Computed values

We ran r2SCAN+D3(BJ) on tetragonal Fr$_{2}$RhF$_{5}$ (#123) (under biaxial strain of -3% in the (001) plane) and found that its atomic volume is 21.7 Å³/atom.
When monoclinic TaVC (#8) is calculated with HISS, the atomic volume is 12.1 Å³/atom.
When Mn2Fe2Ni (I4mm) (-0.5% uniaxial strain along [001]) is calculated with DFT (PBEsol) (remark: doubtful), the atomic volume is 10.6 Å³/atom.
We ran r2SCAN meta-GGA on monoclinic ordered ScAl$_{0.25}$Ga$_{0.75}$ (#8) and found that its atomic volume is 19.7 Å³/atom.
When Sc2InGaN4 (Cmmm) is calculated with r2SCAN meta-GGA, the atomic volume is 11.3 Å³/atom.
When cubic ordered Sc$_{0.25}$In$_{0.75}$N (#215) is calculated with DFT-LDA, the atomic volume is 14.9 Å³/atom.
When monoclinic silver metaborate (#9) is calculated with r2SCAN meta-GGA, the atomic volume is 14.3 Å³/atom.
We ran vdW-DF2 on cubic lutetium pyrosilicate (#227) and found that its atomic volume is 10.5 Å³/atom. Measurements on Lu2Si2O7 (C2/m) find a volume of 12.51 Å³/atom (293 K, diffraction).